Computed values

Within rev-vdW-DF2, PtNi4Al5 (P4/mmm) is found to have a density of states within about 0.2 eV of the Fermi level of 0.410 states/eV per atom. HfN2V (Pmma) (ordered, space group Pmm2, 67% unlike pairs) was studied in PBE, where its volume equals 10.4 Å³ per atom. stishovite (SiO2) (P42/mnm) (-3.6% uniaxial strain along [110]) was studied in HSE06@PBE, where its calculated smallest direct gap equals 7.775 eV. When unstrained SiO2 (P42/mnm) is measured, the optical gap is 8.75 eV (single crystal, 290 K, optical absorption threshold). Within PET-OMat-S+D3(BJ) (machine-learned potential), MgI2 (R-3m) (+3% biaxial strain in the (0001) plane) (remark: without LO-TO splitting) is found to have a top optical phonon of 248 cm⁻¹.